DFT results

InAl5P4Sb2 [P1], Si at the P position (site 2 of 4), substituted fraction x = 1/12
functional: PET-MAD-S 1.6 (machine-learned potential)
substitution energy: 1.72 eV

L12 VCo3, Cd at the Co position, substituted fraction x = 1/24
functional: HSE06
density of states within about 0.4 eV of the Fermi level: 0.343 states/eV per atom

AuAg4Zn4 [I4/mmm]
functional: PBEsol
formation energy: -0.09 eV per atom

ordered Hg0.6Zn0.4Se0.2Te0.8 [Imm2]
functional: PET-OMAD-S (machine-learned potential)
shear modulus (Hill average): 16.08 GPa
Young's modulus (Hill average): 43.19 GPa
Poisson's ratio (Hill average): 0.343
longitudinal speed of sound in a polycrystal: 3.064 km/s
transverse speed of sound in a polycrystal: 1.497 km/s
elastic Debye temperature: 160.1 K

FeNiCu2 [P4mm]
functional: PBEsol
density of states within about 0.2 eV of the Fermi level: 0.687 states/eV per atom
mean Fermi velocity: 3.937 10⁵ m/s
spin polarisation near the Fermi level: -41.71 %
largest spin moment on one atom: 2.504 μB

Mg6Y6Rh2Ag2ZnAu [P-6]
functional: r2SCAN
density: 5.634 g/cm³
mean distance to the nearest neighbour: 2.840 Å
lattice constant a: 7.669 Å
lattice constant c: 7.889 Å
mean distance from Zn to its 6 nearest neighbours: 2.741 Å
mean distance from Au to its 6 nearest neighbours: 2.741 Å

Sr6RhSb2, (10-10) film, about 8 Å thick (on the ordered crystal's own axes), with Ba for the outermost Sr
functional: HSE06
work function: 2.16 eV

LaYPS [R3m], (11-20) surface, 8.1 Å film
functional: HSEsol+SOC
computed band gap: 0.00 eV

NaSnF2Cl [P21/m]
functional: HSE06
computed smallest direct gap: 4.696 eV

Ta5W4Mo [P4/mmm]
functional: r2SCAN
volume: 16.7 Å³ per atom

PtIn2 [Fm-3m]
functional: r2SCAN
volume: 21.9 Å³ per atom
observed: volume 21.37 Å³/atom (diffraction)

CrRh2Te4 (001) surface [C2/m], 11.8 Å thick
functional: LDA
net magnetic moment: 0.36 μB per atom

Co4ZnGa3 [R-3m]
functional: PBEsol
bulk modulus: 199 GPa

MgPtPdAu [Pmmm], Pb at the Mg position, substituted fraction x = 1/8
functional: PBEsol
density of states within about 0.4 eV of the Fermi level: 0.525 states/eV per atom

Ni2CuGe4 [R-3m]
functional: SevenNet-0 (machine-learned potential)
bulk modulus: 102 GPa

SnSi5 [Cmc21], In substituting for Si (site 2 of 5), 1 in 30
functional: r2SCAN
lattice constant a: 3.927 Å
lattice constant b: 11.22 Å
lattice constant c: 13.11 Å
mean distance from the doped site to its 4 nearest neighbours: 2.572 Å
change in volume per atom: 1.581 %

Sc4TiSb5 (001) surface [I4/mmm], 14.4 Å thick
functional: r2SCAN+D3(BJ)-ATM+SOC
work function: 4.16 eV

Sb4SeSTe4 [Pm]
functional: r2SCAN+D3(BJ)
mean electron effective mass: 0.22 electron masses

Mg2BiN [R-3m], neutral Bi self-interstitial, 28-atom simulation cell, with respect to the elemental phases
functional: SevenNet-0 (machine-learned potential)
formation energy: 2.34 eV

Na2Cu2CrTe4 (010) surface [C2/m], 5.9 Å thick
functional: HSE06
remark: doubtful: it includes the strain energy of another functional's geometry
surface energy: 0.33 J/m²

Ni (110) surface [Fm-3m], 7.3 Å thick
functional: WC
net magnetic moment: 0.66 μB per atom

RuPtNi2Al2 [P4mm]
functional: r2SCAN
volume: 12.6 Å³ per atom

Ba3SiO5 [I4/mcm], Cr at the Si position, substituted fraction x = 1/4
functional: mBEEF
net spin moment of the cell: 1.999 μB
largest spin moment on one atom: 1.815 μB

HfTa2Si2 [P4/mbm]
functional: HSE06
computed band gap: 0.00 eV